{"formula": "IO12Y6", "sg": "R-3", "xc": "HSE06", "calculated minimum direct energy gap [eV]": 1.36, "calculated band gap with SOC [eV]": 1.34}
{"formula": "AsCaMn2O4", "sg": "C2", "xc": "r²SCAN+U", "calculated minimum direct energy gap [eV]": 1.82}
{"formula": "C2LiO6Pb", "sg": "R-3", "xc": "r2SCAN", "calculated minimum direct energy gap [eV]": 0.54, "calculated band gap with SOC [eV]": 0.28}
{"formula": "BiCa5P2", "sg": "I4/mcm", "xc": "HSE06", "calculated minimum direct energy gap [eV]": 0.97, "calculated band gap with SOC [eV]": 0.74}
{"formula": "AgAl2CuS4", "sg": "I-42m", "xc": "GW (G0W0@r²SCAN)", "calculated minimum direct energy gap [eV]": 2.88, "calculated band gap with SOC [eV]": 2.86, "calculated smallest direct gap including spin–orbit coupling (SOC) [eV]": 2.86}
{"formula": "iridarsenite (IrAs2)", "sg": "P21/c", "case": "on the r2SCAN structure", "xc": "G0W0@PBE", "calculated minimum direct energy gap [eV]": 1.24}
{"formula": "ceria (CeO2)", "sg": "Fm-3m", "case": "on the r2SCAN structure", "xc": "G0W0@r²SCAN", "calculated minimum direct energy gap [eV]": 3.36, "experimental value": "smallest direct gap 3.27 eV (cubic fluorite, powder, UV-vis absorption)"}
{"formula": "NiRuSb2Zr2", "sg": "I-42d", "xc": "GW (G0W0@r²SCAN)", "calculated minimum direct energy gap [eV]": 1.05, "calculated band gap with SOC [eV]": 0.79, "calculated smallest direct gap including spin–orbit coupling (SOC) [eV]": 1.04}
{"formula": "CeIO", "sg": "P4/nmm", "xc": "HSE06", "calculated minimum direct energy gap [eV]": 3.27}
{"formula": "half-Heusler zirconium nickel tin", "case": "using the r²SCAN-relaxed structure", "xc": "G0W0@PBE", "calculated minimum direct energy gap [eV]": 1.09, "experimental value": "smallest direct gap 1.0 eV (half-Heusler, single crystal, optical reflectivity with Kramers-Kronig analysis)"}
{"formula": "ZrCl3 (zirconium trichloride)", "sg": "P63/mcm", "xc": "r²SCAN+rVV10", "calculated minimum direct energy gap [eV]": 0.30}
{"formula": "BiCuOTe", "sg": "P4/nmm", "xc": "GW (G0W0@HSE06)", "calculated minimum direct energy gap [eV]": 0.79}
{"formula": "tetragonal scheelite bismuth vanadate", "case": "using the r²SCAN-relaxed structure", "xc": "G0W0@PBE", "calculated minimum direct energy gap [eV]": 3.40}
{"formula": "chalcopyrite copper aluminum disulfide", "case": "using the r²SCAN-relaxed structure", "xc": "G0W0@HSE06", "calculated minimum direct energy gap [eV]": 3.71, "experimental value": "band gap 3.49 eV (300 K, optical)"}
{"formula": "BrCe2Cl3H2", "sg": "P3m1", "xc": "HSE06", "calculated minimum direct energy gap [eV]": 4.12}
{"formula": "AlCuSe4Zn2", "sg": "I-42m", "xc": "GW (G0W0@r²SCAN)", "calculated minimum direct energy gap [eV]": 2.45, "calculated band gap with SOC [eV]": 2.42, "calculated smallest direct gap including spin–orbit coupling (SOC) [eV]": 2.42}
{"formula": "Bi4GeTe7", "sg": "P-3m1", "xc": "vdW-DF3-opt2", "calculated minimum direct energy gap [eV]": 0.44, "experimental value": "band gap 0.22 eV (0 K)"}
{"formula": "AgAl2CuSe4", "sg": "I-42m", "xc": "GW (G0W0@r²SCAN)", "calculated minimum direct energy gap [eV]": 2.02, "calculated band gap with SOC [eV]": 1.98, "calculated smallest direct gap including spin–orbit coupling (SOC) [eV]": 1.98}
{"formula": "Cu2MgSSe3Si", "sg": "Cm", "xc": "GW (G0W0@r²SCAN)", "calculated minimum direct energy gap [eV]": 2.37, "calculated band gap with SOC [eV]": 2.35, "calculated smallest direct gap including spin–orbit coupling (SOC) [eV]": 2.35}
{"formula": "RhAs2 (rhodium diarsenide)", "sg": "P21/c", "xc": "GW (G0W0@r²SCAN)", "calculated minimum direct energy gap [eV]": 0.67, "calculated band gap with SOC [eV]": 0.52, "calculated smallest direct gap including spin–orbit coupling (SOC) [eV]": 0.67, "experimental value": "optical gap 1.15 eV (powder, 298 K, diffuse reflectance), optical gap 1.15 eV (300 K, direct)"}
{"formula": "LaOSe2Ti", "sg": "C2/m", "xc": "r2SCAN", "calculated minimum direct energy gap [eV]": 0.49}
{"formula": "AgAsBa", "sg": "P63/mmc", "xc": "GW (G0W0@r²SCAN)", "calculated minimum direct energy gap [eV]": 0.71, "calculated band gap with SOC [eV]": 0.66, "calculated smallest direct gap including spin–orbit coupling (SOC) [eV]": 0.66}
{"formula": "BaBiO8P2", "sg": "P-3", "xc": "HSE06", "calculated minimum direct energy gap [eV]": 1.13, "calculated band gap with SOC [eV]": 1.06}
{"formula": "Ag2InO4Y", "sg": "P-3m1", "xc": "GW (G0W0@r²SCAN)", "calculated minimum direct energy gap [eV]": 3.21, "Z(VBM)": 0.76, "renormalisation factor Z at the conduction-band minimum": 0.81, "calculated band gap with SOC [eV]": 2.47, "calculated smallest direct gap including spin–orbit coupling (SOC) [eV]": 3.15}
{"formula": "Ag2WO4", "sg": "Pnn2", "case": "on the r2SCAN structure", "xc": "G0W0@PBE", "calculated minimum direct energy gap [eV]": 3.03, "experimental value": "optical gap 3.22 eV (at an unstated temperature, on a commercial sample)"}
{"formula": "hashemite (barium chromate)", "case": "using the r²SCAN-relaxed structure", "xc": "evGW0", "calculated minimum direct energy gap [eV]": 5.57, "experimental value": "optical gap 2.63 eV (at an unstated temperature)"}
{"formula": "F2N4NbSr5", "sg": "Amm2", "xc": "HSE06", "calculated minimum direct energy gap [eV]": 1.34}
{"formula": "Cu2ZnSnS4 (CZTS)", "sg": "I-4", "xc": "GW (G0W0@r²SCAN)", "calculated minimum direct energy gap [eV]": 1.19, "calculated band gap with SOC [eV]": 1.18, "calculated smallest direct gap including spin–orbit coupling (SOC) [eV]": 1.18}
{"formula": "G-lanthanum disilicate", "sg": "P21/c", "xc": "GW (G0W0@r²SCAN)", "calculated minimum direct energy gap [eV]": 7.81, "calculated band gap with SOC [eV]": 7.80, "calculated smallest direct gap including spin–orbit coupling (SOC) [eV]": 7.80}
{"formula": "tetragonal silver indium selenide", "case": "at the r2SCAN+rVV10 geometry", "xc": "G0W0@r²SCAN", "calculated minimum direct energy gap [eV]": 1.09, "experimental value": "band gap 1.24 eV (chalcopyrite)"}
{"formula": "Ca2La2N3", "sg": "C2/m", "xc": "HSE06", "calculated minimum direct energy gap [eV]": 0.73}
{"formula": "Ba2O11Te2V2", "sg": "P21/m", "case": "using the r²SCAN-relaxed structure", "xc": "evGW0", "calculated minimum direct energy gap [eV]": 5.71}